Computed values

## IrIn5 (Pmma)
DFT (r2SCAN) results
mean atomic volume: 22.8 A^3/atom

## BaAgMgCl6 (C2)
r2SCAN+rVV10 results
mean atomic volume: 27.5 A^3/atom

## Rb3CoRh2S6 (C2/m)
DFT (r2SCAN) results
mean atomic volume: 20.5 A^3/atom

## KBaIrH6 (F-43m)
DFT (r2SCAN) results
mean atomic volume: 14.3 A^3/atom

## PaMo4O12 (I4/mmm)
r2SCAN+U results
mean atomic volume: 13.3 A^3/atom

## NiAgIn (Cmcm)
DFT (r2SCAN) results
mean atomic volume: 16.0 A^3/atom

## C6Cl10 (P21/c)
r2SCAN+rVV10 results
mean atomic volume: 20.0 A^3/atom
expt.: volume 20.72 Å³/atom (193 K, diffraction)

## KTl2NpF8 (I-4m2)
r2SCAN+U results
mean atomic volume: 18.3 A^3/atom

## ScTi3As2 (I4mm)
DFT (r2SCAN) results
mean atomic volume: 16.9 A^3/atom

## Sc8Ga2Si (C2/m)
DFT (r2SCAN) results
mean atomic volume: 21.5 A^3/atom

## C7H9Br4NTi (Aea2)
r2SCAN+rVV10 results
mean atomic volume: 14.1 A^3/atom

## VPd6Cd (P4/mmm)
DFT (r2SCAN) results
mean atomic volume: 15.1 A^3/atom